DFT results

ordered SbCl₁.₅I₁.₅ [P31m], two-dimensional crystal, 2 monolayers | revPBE+D3(BJ) (remark: doubtful) | IP 6.57 eV
Ge4SSeTe2 [Pm], sheet, 2 layers | rev-vdW-DF2 (remark: doubtful) | IP 4.50 eV
Cs2TeCl6 [Fm-3m], (111) surface, 11.6 Å film | PBE | IP 5.93 eV
BN [P6̄m2], two-dimensional crystal, 2 monolayers | rev-vdW-DF2 (remark: doubtful) | IP 6.03 eV
alpha-Sn, (110) face, 9.4 Å layer with hydrogen surface passivation | PBEsol+D3(BJ) | IP 4.60 eV
GeSi₂N₄ [P2₁/m], (010) face, 4.4 Å thick film | PBE+D3(BJ) | IP 5.90 eV
M'-type TaYO₄, (010) face, 16.3 Å thick film | HSE06@PBE | IP 8.84 eV
CsI3 [Pnma], (010) surface, 10.2 Å film | LDA | IP 5.81 eV
ordered Ga₀.₅Al₀.₅P [R3m], (112̄0) face, 7.7 Å thick film | PBEsol | IP 5.58 eV
CuAgI₂ [P2₁/m], two-dimensional crystal, thickness 1 layer | revPBE+D3 | IP 4.88 eV
PtNa₂H₆ [Fm3̄m], (110) face, 10.2 Å thick film | r2SCAN | IP 6.51 eV
BeSnS₂ [Cm], two-dimensional crystal, thickness 1 layer | PBE+D3(BJ) (remark: doubtful) | IP 5.90 eV
ZnK₄P₂ [R3̄m], (112̄0) face, 5.7 Å thick film | PBE+D3 | IP 2.11 eV
GeBiSbTe₄ [R3m], two-dimensional crystal, thickness 1 layer | B3LYP (remark: doubtful) | IP 4.98 eV
TiSiO₄ [Cmmm], (100) face, 12.5 Å thick film | PBEsol | IP 7.59 eV
GaP, (110) face, 9.6 Å thick film | PBE+D3(BJ) | IP 5.32 eV [expt.: ionisation energy 6.01 eV ((110) face)]
Zn₃S₂Se [P3m1], (112̄0) face, 5.8 Å thick film | PBEsol | IP 5.87 eV
ordered Sc₀.₅Al₀.₅N [Pna2₁], (010) face, 10.3 Å thick film | HSE06 | IP 5.30 eV
Zn₂PBr, two-dimensional crystal | PBEsol (remark: doubtful) | IP 4.30 eV
ordered W₀.₅Mo₀.₅Se₁.₅Te₀.₅, two-dimensional crystal | r2SCAN (remark: doubtful) | IP 5.48 eV
ZnPbTe₂ [P6₃mc], two-dimensional crystal, thickness 1 layer | HSE06 (remark: doubtful) | IP 5.91 eV
InTe, two-dimensional crystal | r2SCAN | IP 5.67 eV
MgCd3O4 [Amm2], (010) surface, 8.7 Å film | PBEsol | IP 5.41 eV
ordered InTe₀.₅Se₀.₂₅S₀.₂₅ [Pm], two-dimensional crystal, thickness 1 layer | PBE0+D4 | IP 6.56 eV
CdI2-type SnSe₂, two-dimensional crystal, 4 monolayers | rev-vdW-DF2 | IP 6.07 eV
GeSe, Pb substituting for Ge in a sheet, 1 in 16 | revPBE (remark: doubtful) | IP 4.07 eV
LaSiGeTaO₈ [I4̄m2], (100) face, 3.5 Å thick film | PBE | IP 6.65 eV
GaIn₂As₃ [I4̄m2], (100) face, 4.2 Å thick film | HSE06 | IP 5.45 eV
stishovite (SiO₂), (110) face, 8.9 Å thick film | r2SCAN | IP 8.07 eV [expt.: SiO2 (amorphous): ionisation energy 9.4 eV]
ordered W₀.₅Mo₀.₅Te₂ [Pmma], two-dimensional crystal, 3 monolayers | rev-vdW-DF2 | IP 4.95 eV
FeScCl₆ [R3], two-dimensional crystal, 2 monolayers | HSEsol | IP 8.83 eV
SnZrHfS₆, two-dimensional crystal | PBE | IP 6.63 eV